Calculated properties

Compound & Space group & Case & measured & Method & Remark & Result \\
\hline
hexagonal Al2Co3Ru3 & No. 187 & - & - & revPBE & - & density of states within about 0.2 eV of the Fermi level 1.204 states/eV per atom; spin polarisation near the Fermi level -14.96 %; largest spin moment on one atom 0.977 μB \\
wurtzite ZnS & No. 186 & wurtzite input cell & - & PBEsol & - & energy relative to the R3m (form 1) structure -1.25 meV/atom \\
trigonal Zn2MgS2Se & No. 156 & - & - & PET-OMAD-S+D3(BJ) (machine-learned potential) & - & bulk modulus 69 GPa \\
trigonal SnSi5 & No. 156 & strained +3.6% in shear between [0001] and [11-20] & - & GFN1-xTB (tight binding) & without LO-TO splitting & highest zone-center phonon frequency 467 cm⁻¹ \\
HfGeO4 & Cmmm & - & - & r²SCAN+D3(BJ) & without LO-TO splitting & highest zone-center phonon frequency 828 cm⁻¹ \\
BiSbSe3 & R3m & - & - & PBEsol & - & calculated band gap 0.0 eV \\
tetragonal ZrPbO2Se & No. 123 & - & - & PBEsol & without LO-TO splitting & highest zone-center phonon frequency 395 cm⁻¹ \\
hexagonal LaCl3 & P63/m & at 6 GPa & LaCl3 (P63/m) at ambient pressure: band gap 7.0 eV & r²SCAN & - & calculated band gap 4.6 eV \\
orthorhombic Si2CGe & No. 31 & biaxially strained by -2.25% in the (001) plane & - & PET-OMAD-S (machine-learned potential) & - & energy relative to the unstrained cell 10.21 meV/atom; mean in-plane stress, positive in tension -5.079 GPa \\
La2Si2O7 & P21/m & +1.5% biaxial strain in the (001) plane, other dimensions held & - & HSE06 & - & calculated band gap 6.6 eV \\
TlCaBr3 & Pm-3m & on the lattice of CsCaBr3 & - & LDA & - & hole mass (harmonic mean over directions) 1.474 m_e \\
orthorhombic TaAg3Se2Te2 & No. 35 & - & - & PBEsol & - & volume 30 Å³ per atom \\